hexagonal Ni₂CrGaO₅ (#194) by PBE+U → net moment 0.00 μB per atom
L10 MnPd (P4/mmm), +3% shear strain between [100] and [001] by SCAN → net moment 0.00 μB per atom
Li2FeO3 (Cmc21), +2% biaxial strain in the (100) plane, other dimensions held by PBEsol0 → net moment 0.00 μB per atom
monoclinic Fe₇Co₅Ni₂ (#10), +1% isotropic strain within the (001) plane by DFT-PBEsol → net moment 2.05 μB per atom
hexagonal ScFeGe (#189) by AM05 → net moment 0.59 μB per atom
tetragonal Pb₂TiNbO₆ (#123) by DFT-r2SCAN (remark: doubtful) → net moment 0.08 μB per atom
Pr2CuO4 (I4/mmm) by SCAN → net moment 0.52 μB per atom
monoclinic CrVTe₄ (#10) by DFT (LDA) → net moment 0.57 μB per atom
cubic La₂CoSnO₆ (#225) by DFT (LDA) → net moment 0.01 μB per atom
bcc iron by DFT-PBE → net moment 2.09 μB per atom [measured: saturation moment per atom 2.2 μB (bcc)]
tetragonal TiNbO₄ (#119) by PW91 → net moment 0.11 μB per atom
L12 Ni₃Fe (#221), (001) biaxial strain, ε∥ = +3%, ε⊥ = 0 by DFT-PBEsol → net moment 1.19 μB per atom [measured: unstrained Fe0.25Ni0.75 (Pm-3m): saturation moment per atom 1.22 μB (single crystal, 300 K, atomically ordered, volume magnetization)]
trigonal CoAuCu (#156), under 10 GPa pressure by DFT-PBE → net moment 0.00 μB per atom
orthorhombic Mn₂NiMgAl₄ (#47) by DFT-r2SCAN → net moment 0.72 μB per atom
tetragonal BaCrSb₂ (#139), ε = +1.6% along [001], all other strain components zero by DFT-PBEsol → net moment 0.00 μB per atom
cubic TiWCo₄ (#216), uniaxial strain ε = -1% along [110] by DFT-PBE → net moment 0.26 μB per atom